Crystal	Space group	System	Theory	Remark	Result	observed
MgO: MgO with 2 B, 1 C and 2 O added, and 2 Mg removed, structure 0e6e04	-	-	our DFT code (PBEsol)	-	energy change from the start -11.35 eV	-
H₃CO–Si(O)(O)–CH₂–Si–SH dimer under +1% strain	-	-	PBE	-	destabilization energy from strain and crowding 1.08 eV per dimer	-
Si, doped with 10^19 cm⁻³ Al, grown at 1100 °C	-	-	our DFT code (r2SCAN)	in holes, at the solubility limit	log₁₀ of the upper limit on doping in cm⁻³ 19.75	-
NbRh	P4/mmm	-	PBE	-	total magnetic moment per atom 0.00 μB per atom	-
TiC on nitride planes Al·Al·Al·Al·Al·Al·Al·Al·Al·Al·Al·Al·Al·Al on GaN at −2.4% strain, In in channel plane 2	-	-	our DFT code (LDA)	planes in order from the GaN	ns 20.1 10¹²/cm²; mean value of the barrier height 2.48 eV; smallest out-of-plane buckling of a nitride atomic layer 0.58 Å; electron gas depth 3.48 Å; energy difference between subbands 1.10 eV	-
HO–Si(O)(O)–NH–Si–H surface dimer	-	-	Quantum ESPRESSO (PBE, equivalent core)	-	O 1s BE shift 0.99 eV; Si 2p binding energy shift of the left atom 3.90 eV; ΔBE(Si 2p, right atom) 1.07 eV	-
barium hydride	P6₃/mmc	-	r2SCAN	-	total magnetic moment per atom 0.00 μB per atom	-
Cs₂Sn₂O₃	Pnma	-	r2SCAN	-	total magnetic moment per atom 0.00 μB per atom	-
IrSi₂	P4/mmm	-	r2SCAN	-	mean atomic volume 15.0 Å³/atom	-
B1 magnesium sulfide	-	-	r2SCAN+rVV10	-	mean atomic volume 17.5 Å³/atom	volume 17.61 Å³/atom (diffraction)
(311)-oriented Ba₂PtAg surface	Fm3̄m	-	r2SCAN	-	surface energy σ 0.61 J m⁻²	-
ZrO2: monoclinic ZrO2 with 3 C and 1 H added, and 2 O removed, in charge state +1, structure c08b47	-	-	r2SCAN	-	energy change from the start -0.82 eV	-
AgGaTeS	Cc	-	r2SCAN+rVV10	-	mean atomic volume 25.3 Å³/atom	-
(001)-oriented TlPb₂Se₆ surface	I4/mcm	different surface termination	r2SCAN+rVV10	-	surface energy σ 0.37 J m⁻²	-
(131)-oriented YNiGeSi surface	Cmcm	-	RPBE	-	RPBE energy barrier for dissociative chemisorption of H₂(g) 0.19 eV; dissociation barrier of adsorbed H₂ (RPBE) 0.36 eV; transition-state energy ETS for dissociative adsorption of H₂ with the RPBE functional 0.19 eV; RPBE molecular adsorption energy of H₂ -0.17 eV; RPBE energy of H₂ fragments coadsorbed on neighboring sites -0.03 eV	-
GaAlWO₆	P4̄2₁m	-	r2SCAN+rVV10	-	ΔHf -2.55 eV/atom	-